Simulation summary

hexagonal BaAuIn (P-62m)
functional: r²SCAN
mean Bader basin volume (Ba): 27.3 Å³
mean Bader basin volume (Au): 32.1 Å³
mean Bader basin volume (In): 28.6 Å³

hexagonal Sc4GaSnN2 (P-6m2)
functional: r²SCAN
states at the Fermi level per eV per atom of its element (Sc 3d): 0.68
states at the Fermi level per eV per atom of its element (Ga 4s): 0.030
states at the Fermi level per eV per atom of its element (Ga 4p): 0.34
states at the Fermi level per eV per atom of its element (Sn 5s): 0.018
states at the Fermi level per eV per atom of its element (Sn 5p): 0.16
states at the Fermi level per eV per atom of its element (N 2p): 0.028

orthorhombic La2EuB2N4 (Immm)
functional: r²SCAN
nearest neighbours (B–N): 1.46 Å
nearest neighbours (La–N): 2.53 Å
nearest neighbours (Eu–N): 2.72 Å

cubic AgSeF6 (Fm-3m)
functional: r²SCAN
wavelength (dip in reflectance): 450 nm
reflectance (dip in reflectance): 0.0 %

monoclinic C9H10N2OS (P21)
functional: r2SCAN+rVV10
field gradient Vzz (O): 14.3 ×10²¹ V/m²
field gradient's asymmetry (O): 0.09
quadrupole coupling size (O): 8.87 MHz
highest NQR line (O): 2.66 MHz
field gradient Vzz (S): 2.95 ×10²¹ V/m²
field gradient's asymmetry (S): 0.40

cubic BaNiGe (P213)
functional: r²SCAN
volume: 23.6 Å³/atom
experimental value: BaNiGe (Pnma): volume 25.03 Å³/atom (293 K, diffraction)

tetragonal Sr2CaAu2 (P4/mbm)
functional: r²SCAN
electrons per atom (filled shells, Au 5d): 9.9
band centre from the Fermi level (filled shells, Au 5d): -4.71 eV

Cu3Al (Immm)
functional: r²SCAN
remark: metallic, and in good metals electrons carry most of the heat
bulk over shear modulus: 3.56
longitudinal sound speed: 5.27 km/s
transverse sound speed: 2.38 km/s
mean sound speed: 2.69 km/s
Debye temperature: 349 K
minimum lattice thermal conductivity: 1.1 W/(m K)

tetragonal WPd9Cu2 (P4/mmm)
functional: r²SCAN
volume: 14.4 Å³/atom

tetragonal Ag5Sb4 (I4/mmm)
functional: r²SCAN
electrons per atom (filled shells, Ag 4d): 9.8
band centre from the Fermi level (filled shells, Ag 4d): -5.03 eV
electrons per atom (filled shells, Sb 5s): 1.9
band centre from the Fermi level (filled shells, Sb 5s): -9.07 eV
electrons per atom (filled shells, Sb 5p): 3.5
band centre from the Fermi level (filled shells, Sb 5p): -3.12 eV

tetragonal SrLaMn2O6 (I-42m)
functional: r2SCAN+U
computed band gap: 0.00 eV

tetragonal LaCmV2O8 (I-4m2)
functional: r²SCAN
formation energy: -3.22 eV/atom

ThTl3 (Pm-3m)
functional: r²SCAN
computed band gap with spin-orbit coupling: 0.00 eV
experimental value: band gap 0 eV (a metal, no gap)

GdYbV2O8 (I-4m2)
functional: r²SCAN
electrons per atom (filled shells, Yb 4f): 13
band centre from the valence band top (filled shells, Yb 4f): -1.27 eV
electrons per atom (filled shells, V 3d): 2.9
band centre from the valence band top (filled shells, V 3d): -3.06 eV
electrons per atom (filled shells, O 2p): 4.8
band centre from the valence band top (filled shells, O 2p): -1.99 eV

WTeO6 (P21/c)
functional: r²SCAN
formation energy: -1.60 eV/atom

orthorhombic HfTi2Al3 (Cmmm)
functional: r²SCAN
electrons per atom (filled shells, Hf 5d): 3.4
band centre from the Fermi level (filled shells, Hf 5d): -1.99 eV
electrons per atom (filled shells, Ti 3d): 2.9
band centre from the Fermi level (filled shells, Ti 3d): -1.53 eV
electrons per atom (filled shells, Al 3p): 2.4
band centre from the Fermi level (filled shells, Al 3p): -3.04 eV